First-principles data

According to PET-OMat-S (machine-learned potential), a nanosheet of GaSe (gallium selenide) (+2.25% biaxial strain in its plane) has a lowest zone-center optical phonon frequency (negative if imaginary) of 54.04 cm^-1.
At the MS2 level, NiAs-type MgTe in P63/mmc shows a K_0 of 52 GPa.
According to DFT (PBEsol), Ca2Ti2MnO8 in C2/m, no. 12 (+2% biaxial strain in the (001) plane, other dimensions held) (remark: without LO-TO splitting) has a highest phonon wavenumber at q = 0 (without LO–TO splitting) of 653 cm^-1.
According to HSE06@PBE, Cs2SnI6 in Fm-3m (-2.25% uniaxial strain along [111], other dimensions held) has a theoretical smallest valence-to-conduction band gap at the same k-point of 0.883 eV.
At the MACE-MPA-0 (machine-learned potential) level, Lu2Si2O7 (lutetium pyrosilicate) in Fd-3m, no. 227 shows a formation energy per atom of -3.31 eV/atom.
At the DFT (PBE) level, a nanosheet of PtS2 (platinum disulfide) shows an average in-plane Young's modulus of the sheet of 81.11 N/m.
According to DFT (PBEsol), HfN in P-6m2 (at 5 GPa) has a mean atomic volume of 11.4 Å3/atom. In experiments on HfN (Fm-3m) at ambient pressure, the volume is 11.53 Å³/atom (diffraction).
At the PBEsol+D3(BJ) level, Ga4Se3S in P3m1 (+1% uniaxial strain along [1-100]) shows a theoretical smallest valence-to-conduction band gap at the same k-point of 0.763 eV.